Calculated properties

Task: estimate the PBEsol result for K2TaRuO6 (space group Fm-3m) (remark: doubtful).
Answer: bulk modulus B0 195 GPa

Task: estimate the r²SCAN result for Nb₅TaC₃N₃ (space group No. 156).
Answer: V/N 10.9 A^3/atom

Task: estimate the HSE06 result for zinc blende MgTe ([001] axis strained uniaxially by -3.6%).
Answer: calculated lowest direct bandgap 3.188 eV
In the lab, unstrained MgTe (F-43m) shows a band gap of 3.5 eV (quoted in the Experimental column of Table 1).

Task: estimate the MACE-MPA-0 (machine-learned potential) result for Ag2Al3 (space group P-3m1).
Answer: formation energy 0.03 eV per atom

Task: estimate the LDA result for RbNiBiF₆ (space group No. 143).
Answer: largest atomic spin magnetic moment 1.658 Bohr magnetons

Task: estimate the SCAN+rVV10 result for NaIn₂I₃ (space group No. 71) ((010) biaxial strain, ε∥ = -4.5%, ε⊥ = 0).
Answer: calculated lowest direct bandgap 1.839 eV

Task: estimate the PBEsol result for B4AlP3As2 (space group R3m) (remark: without LO-TO splitting).
Answer: ω_max(Γ) 758 cm-1

Q: What does r²SCAN give for La₂Ni₈AlSi (space group No. 71)?
A: The frequency of the lowest Γ-point optical mode (negative values denote imaginary frequencies) is 75.05 cm-1.